mBJ run on SrPtO₃ (Imma) finished: theoretical smallest valence-to-conduction band gap at the same k-point = 0.737 eV
HSE06 run on HgSnF6 (R-3) finished: theoretical smallest valence-to-conduction band gap at the same k-point = 4.401 eV
SevenNet-0+D3(BJ) (machine-learned potential) run on LiScSn₂O₆ (R3) finished: E_form = -2.29 eV/atom
DD-RSH-CAM run on In2Al3N5 (R3m), +1% biaxial strain in the (0001) plane finished: theoretical smallest valence-to-conduction band gap at the same k-point = 2.525 eV
DSH run on chalcopyrite AgAlSe₂ (I-42d) finished: theoretical smallest valence-to-conduction band gap at the same k-point = 2.876 eV; vs measured: band gap = 2.55 eV
MACE-MPA-0 (machine-learned potential) run on Nb₂Mn₃Si (R-3m) finished: elastic constant C44 = 64.57 GPa, Poisson's ratio (Voigt–Reuss–Hill average) = 0.324, longitudinal wave speed c_L in a polycrystal = 6.031 km/s, transverse acoustic velocity v_T in polycrystalline form = 3.076 km/s, θ_D from the mean sound velocity = 431.2 K
HSE06 run on Cu₃Ag (I4/mmm) finished: lowest zone-center optical phonon frequency (negative if imaginary) = 111.5 cm-1
AM05 run on MnCo₂Pd (P4mm) finished: average DOS within approximately ±0.2 eV of the Fermi level = 0.787 states/eV per atom, mean carrier speed at the Fermi energy = 2.947 10⁵ m/s, spin polarisation near the Fermi level = -38.68 %, largest atomic spin magnetic moment = 3.394 μ_B
optB88-vdW run on Cs₂Na₂CdP₂ (R-3m) finished: volume per atom = 35.6 A^3/atom
SCAN run on ZnPtAs (F-43m) finished: E_form = -0.48 eV/atom
HISS run on CdHgSe2 (R3m) finished: theoretical electronic band gap = 0.82 eV
EAM (force field) run on Mo₄W₅ (P-3m1), +1.5% [1-100]/[0001] shear strain finished: E(ε) − E(0) = 1.621 meV atom⁻¹, τ_shear = 2.181 GPa
HSE06+D3(BJ) run on HfSn2S5Se (P3m1) finished: E_form = -1.01 eV/atom
TM run on VCr₃ (Immm) finished: volume per atom = 11.6 A^3/atom
SevenNet-0 (machine-learned potential) run on ZrS (P-62m) finished: volume per atom = 20.2 A^3/atom; vs measured: ZrS (P4/nmm): volume = 19.88 Å³/atom (diffraction)
GGA-PBEsol run on AlSbO4 (P2/c) finished: orientationally averaged electronic relative permittivity ε_r,∞ = 4.188, n_avg (long-wavelength limit, mean over directions) = 2.046